tetragonal Mn-In compound MnIn2 in P4/mmm, tetragonal by HSE03 -> atomic volume 24.2 A^3/atom
monoclinic strontium zinc tungsten oxide SrZnWO5 in C2/c, monoclinic by LDA -> calculated smallest valence-to-conduction band gap at the same k-point 2.567 eV
monoclinic Si6CSn2Ge3 in C2, monoclinic, (001) in-plane biaxial strain of +1.6% by HSE06 -> calculated VBM–CBM gap 0.46 eV
cubic perovskite SrFeO3, (110) in-plane biaxial strain of -1.5% by r2SCAN (remark: without LO-TO splitting) -> maximum zone-center phonon frequency (no LO-TO splitting) 579 1/cm [observed: unstrained SrFeO3 (cubic perovskite, Pm-3m): highest zone-centre phonon = 559 cm⁻¹ (300 K, far-infrared ellipsometry)]
rhombohedral magnesium cadmium zinc telluride MgCd2Zn2Te5 in R3m, rhombohedral by PET-MAD-S 1.6 (machine-learned potential) -> K_0 40 GPa
monoclinic strontium gallium arsenide Sr3Ga2As4 in C2/m, monoclinic by AM05 -> density of states within about 0.2 eV of the Fermi energy 0.097 states/eV per atom
orthorhombic Pt-Ag-Ti-Cu compound Pt4AgTiCu4 in Pmmm, orthorhombic, at p = 20 GPa by EAM (force field) -> atomic volume 12.5 A^3/atom
BaSiO3 in R-3m, -3% uniaxial strain along [1-100] by PET-MAD-S 1.6 (machine-learned potential) -> E(ε) − E(0) 8.287 meV/atom, σ (uniaxial, tension positive) -7.602 GPa
rhombohedral ordered Ga0.5Al0.5N in R-3m, rhombohedral by r2SCAN (remark: without LO-TO splitting) -> maximum zone-center phonon frequency (no LO-TO splitting) 716 1/cm
orthorhombic potassium lanthanum tin oxide KLaSn2O6 in Imm2, orthorhombic by r²SCAN+D3(BJ) -> softest optical mode frequency at q = 0 (negative if unstable) -79.22 1/cm, average ε_∞ 4.218, zero-frequency electronic refractive index (directional average) 2.054
tetragonal Sc-Co-Ni-Zn compound Sc3CoNiZn in I4/mmm, tetragonal by PET-OMat-S (machine-learned potential) -> transverse elastic wave velocity in the polycrystal 2.729 km s⁻¹, Debye temperature from elastic constants 356.4 K
tetragonal cesium strontium fluoride Cs2SrF4 in I4/mmm, tetragonal, (001) in-plane biaxial strain of -0.5% by HSE06 -> atomic volume 24.2 A^3/atom